DFT results

CsCrS2 in R-3m was studied in HSE06, where its computed band gap E$_g$ equals 2.23 eV.
Within r2SCAN, ordered Si$_{0.5}$Sn$_{0.5}$ in C2/c (biaxially strained by -0.5% in the (001) plane) is found to have a cell volume per atom of 26.7 Å^3/atom.
TiSi$_3$O$_8$ in P3m1 (uniaxial ε_[1-100] = +2.4%, ε$_⊥$ = 0) was studied in PBEsol, where its mean nearest-neighbour (NN) spacing equals 1.641 Å, its minimum distance from Ti to its nearest neighbors equals 1.781 Å and its longest Ti–neighbour distance in the first coordination sphere equals 1.821 Å.
NaLiBa$_6$N$_2$ in P-6m2 was studied in r2SCAN (remark: doubtful: it includes the strain energy of another functional's geometry), where its formation energy equals -0.34 eV per atom.
MgCd$_7$Se$_3$Te$_5$ in Cm (uniaxially strained by +1% along [010]) was studied in PET-OMAD-S (machine-learned potential), where its cell volume per atom equals 31.7 Å^3/atom.
Within PET-OMat-S (machine-learned potential), TaVCo$_2$ in P4/mmm is found to have a cell volume per atom of 13.1 Å^3/atom.
ordered Cd$_{0.5}$Zn$_{0.5}$O in Pmn2$_1$ was studied in PBE, where its a-axis length equals 3.429 Å, its lattice parameter b equals 6.142 Å, its unit-cell parameter c equals 5.442 Å, its crystallographic density D$_x$ equals 6.079 g/cm3 and its mean nearest-neighbour (NN) spacing equals 2.045 Å.
A sheet of WSe2 (+0.5% biaxial strain in its plane) was studied in PBEsol, where its electron band mass equals 0.33 m_e.
A sheet of As2Se3 (+2.4% biaxial strain in its plane) was studied in PBE+D3, where its EA equals 3.78 eV.
Within GW (G₀W₀@PBE), MoSSe in P6$_3$mc (+2.4% biaxial strain in (0001), no Poisson relaxation) (remark: doubtful) is found to have a computed band gap E$_g$ of 1.06 eV. As measured, MoSSe (P3m1) has a band gap of 1.96 eV (film, 1 layer, 13 K, scanning tunnelling spectroscopy).
Within PBEsol, ordered CrP$_{0.5}$As$_{0.5}$ in P-6m2 (under 6 GPa) is found to have a magnetization M of 0.95 μB/atom.
Within WC, ordered Hf$_{0.2}$Ti$_{0.8}$Se$_2$ in P-3m1 (under 6 GPa) is found to have a D(E) averaged from about 0.4 eV below to about 0.4 eV above E$_F$ of 0.297 states/eV per atom.